Calculated properties

| Formula | Symmetry | System | observed | Theory | Remark | Result |
|---|---|---|---|---|---|---|
| Cu | #225 | (210) facet, slab thickness 16.0 Å, relaxed 1×1 surface cell, interlayer spacing at the cut 0.80 Å | work function = 4.37 eV ((210) face) | r²SCAN | - | work function φ 4.3 eV |
| amorphous-phase InGaZnO4 | - | O atom (bonded to 1 In and 2 Ga at 1.85 to 2.20 Å), melt-quench model no. 1, without defects | - | r2SCAN with semicore states | such values missed their lab check; a learned potential made the glass | ¹⁷O QCC (C_Q) 4.56 MHz |
| B-Nb2O5 | C2/c | Ti on Nb's site, in the growth that favours it most, with chemical potentials relative to the elements of -7.8 eV for Ti and -7.36 eV for Nb | - | r2SCAN with HSE06 band edges | not checked against measurements | defect formation energy ΔHD,q (q = +3, EF = EV) -1.43 eV; defect formation energy ΔHD,q (q = +2, EF = EV) -0.39 eV; defect formation energy ΔHD,q (q = +1, EF = EV) 0.82 eV; defect formation energy ΔHD,q (q = 0, EF = EV) 2.04 eV; defect formation energy ΔHD,q (q = -1, EF = EV) 2.95 eV; formation energy (EF = Eg/2) 0.92 eV |
| Y,V-codoped polar orthorhombic ZrO2 (Pca2₁) with 3.12% Y and 3.12% V on the cation sites | - | mechanically free, single Zr30YVO64 SQS, monodomain, long axis as 1, polarization as 3, sign of P taken from the fluorite reference | - | r2SCAN+rVV10 | - | clamped-ion piezoelectric constant e33 0.64 C m⁻²; e33^int -2.45 C m⁻²; C33 at fixed internal atomic coordinates 424 GPa |
| 3C-SiC | #216 | carbon–silicon divacancy (VC–VSi), 3C polytype, charge +1, spin 3/2, about C3v symmetry, nucleus: Si with 4 C at 1.85 to 1.89 Å, 1.85 Å from the atom with the most spin, mean of 3 alike | - | HSE | a state with opposed spins is lower; not HSE06's ground state; the isotropic part lacks core polarization | Si-29 contact hyperfine constant 11.0 MHz; anisotropic ²⁹Si hyperfine constant b (A∥ = a + 2b) 0.10 MHz |
| amorphous SiO2 surface carrying 4.1 × 10¹⁴ OH/cm² | - | band of the antisymmetric deformation of CH3 bonded to Si (6 modes per cell) at the reacting site after the step O-H* + SiMe3(OEt) → O-SiMe3* + EtOH, cell area 1.5 nm² | - | rev-vdW-DF2 | such values missed their lab check in r2SCAN+rVV10; one small patch, and a learned potential made the glass; the product may have lower forms | harmonic vibrational frequency (intensity-weighted average) 1409 cm⁻¹ |
| polar Pca2₁ phase of Hf0.5Zr0.5O2 with 12.5 cat.% Ce | - | (001) film, 0% biaxial strain, one Hf14Zr14Ce4O64 SQS | - | GGA-PBEsol | not checked against measurements | direction-averaged clamped-strain static permittivity 27.1; film k value (static, out-of-plane, fixed strain) 28.9; tr(ε∞)/3 5.67; κ along the long axis a (static, fixed strain) 23.5; εb at fixed strain (static) 28.8; static dielectric constant parallel to the polarization axis c at constant strain 28.9 |
| wurtzite AlN with 8.33% Zn and 8.33% Si on the cation sublattice | - | no applied stress, one SQS realization with cell contents Al40Zn4Si4N48 | - | HSE | this method missed its lab check | calculated electronic band gap (counting any defect levels) 4.7 eV |
| Pt(CH2CHCH) on the silicon-terminated PtSi(011) surface, Miller index referred to axes b < a < c | - | - | - | rev-vdW-DF2 | - | d(Pt_ads–Si_surf), shortest 2.43 Å; shortest bond from adsorbate Pt to surface Pt 2.85 Å; d(C_ads–Si_surf), shortest 1.89 Å; longest intra-adsorbate Pt-C bond length 2.26 Å; longest intra-adsorbate C-H bond length 1.11 Å; largest C-C bond length inside the adsorbate 1.53 Å |
| O vacancy with added N near the interface of amorphous HfO2 on monolayer WSe2 | - | 2.0 angstroms inside the HfO2 (amorphous) from interface 1 | - | r2SCAN+rVV10 | one site in one model; one charge is only metastable; includes a wider rearrangement of the stack; the same calculation in HSE06 missed its lab check | E(+1/-1) − Ev, 1L-WSe2 -0.13 eV |
| the gas-phase ion-pair formation e⁻ + FeH2(CO)2 → FeH2(CO)⁻ + CO⁺ + e⁻ | - | - | - | ωB97M-V//ωB97X-D3(BJ) | not checked against measurements | 0 K thermochemical threshold energy 13.77 eV |
| sulfur–copper neutral-atom pair in isolation | - | lowest state identified, negative values mean the copper end is negative | - | scalar-relativistic r2SCAN | - | dipole moment at R = 0.5 Å -0.98 D; dipole moment at R = 0.6 Å 2.32 D; dipole moment at R = 0.7 Å 1.20 D; dipole moment at R = 0.8 Å 1.00 D; dipole moment at R = 0.9 Å 1.23 D; dipole moment at R = 1 Å 1.62 D |
| bare Co(0001) | - | reaction Hf(NMe2)4 → Hf(NMe2)3* + NMe2* (Hf(NMe2)4 = tetrakis(dimethylamido)hafnium) at a full inhibitor layer of acetylacetone (enol) (bound by Hacac → C5H7O2* + ½ H2; 2.7 per nm²), less one molecule per cell,, 1.47 nm² cell, gas at 10 Pa | - | transition-state theory on r2SCAN+rVV10 | not checked against measurements; an unconfirmed saddle; the inhibitors move aside, over an unknown barrier; with estimated vibrations | lg(A/s⁻¹) for the forward reaction of the adsorbed reactant, T = 250 °C 13.1; log10(k/s⁻¹) from the adsorbed state at 250 °C 10.0 |
| polar orthorhombic (Pca21) Hf0.5Zr0.5O2 with La on 12.5% of the cation sites and F on 6.25% of the anion sites | - | zero stress, single Hf14Zr14La4O60F4 SQS, lowest-energy unconstrained switching path found, 32 f.u. reversed | - | DFT-LDA | not checked against measurements | polarization switching barrier 36.1 meV per formula unit |
| perovskite CaTiO3 | - | (001) film at -3% biaxial strain, space group Pm | - | GGA-PBEsol | not checked against measurements | calculated electronic band gap 2.7 eV |
| a free-standing (10-10) film of 12 cation layers cut from α (corundum, R-3c) Al2O3 | - | indexed on a 4.8 × 4.8 × 13.0 Å cell, in-plane lattice relaxed, with areas as cut, bare | - | r2SCAN+rVV10 | not checked against measurements | average cation Bader charge in cation layer 1 from the surface (averaged over both surfaces) 2.49 e; average cation Bader charge in cation layer 2 from the surface (averaged over both surfaces) 2.51 e; average cation Bader charge in cation layer 3 from the surface (averaged over both surfaces) 2.51 e; average cation Bader charge in cation layer 4 from the surface (averaged over both surfaces) 2.52 e; average cation Bader charge in cation layer 5 from the surface (averaged over both surfaces) 2.52 e; average cation Bader charge in cation layer 6 from the surface (averaged over both surfaces) 2.52 e |